DFT results

crystal & symmetry & method & result & experimental value \\
\hline
Gd3Ga5O12 & Ia-3d & HSE06 & Gd spin moment 6.89 Bohr magnetons & - \\
Cd12Ge17B8O58 & P-4, #81 & r2SCANh & average volume per atom 11.0 Å^3/atom & volume = 11.02 Å³/atom (293 K, diffraction) \\
β-tungsten oxide (W10O29) & - & PBEsol & unit-cell parameter a 12.078 Å; lattice parameter b 3.785 Å; lattice parameter β 94.44 degrees & a = 12.08, b = 3.782, c = 23.62 Å (polycrystal, powder X-ray diffraction, on the paper's own axes) \\
theta-Fe4Al13 & - & rev-vdW-DF2 & unit-cell parameter a 15.373 Å; lattice parameter b 8.005 Å; c-axis lattice parameter 12.395 Å; lattice parameter β 107.70 degrees & a = 15.495, b = 8.084, c = 12.491 Å (monoclinic, powder XRD, on the paper's own axes) \\